Task: estimate the hybrid DFT (HSE06) result for Y2ScInN4 (#119).
Answer: calculated smallest direct gap 1.880 eV and median energy of the optical transitions 6.074 eV

Task: estimate the hybrid DFT (HSE06) result for Ag2In4BiSbTe4 (#21).
Answer: calculated smallest direct gap 0.208 eV

Task: estimate the hybrid DFT (HSE06) result for Pb4SSe3 (#65).
Answer: calculated smallest direct gap 0.767 eV

Q: What does DFT (r2SCAN) give for Y3NbO7 (Cmcm)?
A: The calculated smallest direct gap is 3.424 eV.

Task: estimate the rVV10 result for C8H14O4 (#1) (at 0.5 GPa).
Answer: calculated smallest direct gap 4.992 eV

Q: What does DFT (PBEsol) give for Cd6ZnS2Se5 (#160)?
A: The calculated smallest direct gap is 0.554 eV.

Task: estimate the DFT (PBEsol) result for Au2ScInS4 (#17).
Answer: calculated smallest direct gap 1.185 eV

Task: estimate the DFT (r2SCAN) result for chalcopyrite MgGeAs2 (+2.4% (100) biaxial strain).
Answer: calculated smallest direct gap 1.051 eV

Q: What does DD-r²SCANH give for cinnabar (HgS) (at 1 GPa)?
A: The calculated smallest direct gap is 2.430 eV.
Measurements on HgS (hexagonal, P3121) at ambient pressure find a band gap of 2.0 eV (300 K).

Task: estimate the DFT (r2SCAN) result for RbKAuP (P21/m).
Answer: calculated smallest direct gap 1.123 eV

Q: What does LDA (VWN) give for SiC (#156)?
A: The calculated smallest direct gap is 2.820 eV.
When SiC (cubic, F-43m) is measured, the smallest direct gap is 6.0 eV (300 K).

Task: estimate the MS1 result for Zn2TiSe4 (#121).
Answer: calculated smallest direct gap 1.607 eV

Task: estimate the SCAN+rVV10 result for Si3TeO8 (#5).
Answer: calculated smallest direct gap 4.519 eV

Q: What does PBEsol+D3(BJ) give for C2H2Cl4 (#14) (at 2 GPa)?
A: The calculated smallest direct gap is 5.078 eV.

Task: estimate the r²SCAN+rVV10 result for SnZnSeTe (#186).
Answer: calculated smallest direct gap 0.990 eV

Task: estimate the DFT (r2SCAN) result for Cs2SnF6 (#225).
Answer: calculated smallest direct gap 6.882 eV

Q: What does AM05 give for PbZn4Se5 (I-4m2)?
A: The calculated smallest direct gap is 1.195 eV.

Task: estimate the DD-PBE0 result for GeSi3O8 (#65).
Answer: calculated smallest direct gap 6.975 eV

Q: What does M11-L give for CaRhO6Br (#149) (-1.2% (0001) biaxial strain)?
A: The calculated smallest direct gap is 2.077 eV.

Task: estimate the HSE12s result for wurtzite ZnTe.
Answer: calculated smallest direct gap 2.321 eV and hole mass (harmonic mean over directions) 0.310 m_e
Experiment gives ZnTe (P63mc) a band gap of 2.3 eV (nanostructure, micro-photoluminescence of single nanowires at room temperature). Experiment gives ZnTe (zincblende, F-43m) a hole mass of 0.65 m_e (300 K).

Task: estimate the optPBE-vdW result for Cs2LiScCl6 (#225).
Answer: calculated smallest direct gap 3.728 eV

Q: What does hybrid DFT (HSE06) give for Ga6AlP6As (#160) (at 1 GPa)?
A: The calculated smallest direct gap is 2.316 eV.

Q: What does hybrid DFT (HSE06) give for Ag2YAsO4 (#10) (lattice parameters set to Na2YAsO4 values) (remark: doubtful)?
A: The calculated smallest direct gap is 1.558 eV.

Q: What does hybrid DFT (HSE06) give for Sc2CuInO5 (#156) (at 3 GPa)?
A: The calculated smallest direct gap is 0.184 eV.